DFT results

In the lab, K2PdBr4 (P4/mmm) shows a formation enthalpy of -938.1 kJ/mol (298.15 K, National Bureau of Standards selected thermochemical value). According to r2SCAN, K2PdBr4 (potassium tetrabromopalladate(II)) in I4/mmm, tetragonal has a formation energy per atom of -1.4 eV per atom. At the PBEsol+D3(BJ) level, cubic perovskite CsHgF3 (-2.4% biaxial strain in the (111) plane) shows a calculated band-gap energy of 0.9 eV. At the PBEsol level, CsRbAg2Te2 in P-3m1 (remark: without LO-TO splitting) shows a maximum zone-center phonon frequency (no LO-TO splitting) of 141 cm^-1. Experimentally, MnPd (Pm-3m) has a volume of 15.63 Å³/atom (diffraction). At the HSE06 level, B2 MnPd in Pm-3m, cubic (remark: not the ground state) shows an average volume per atom of 16 Å3/atom.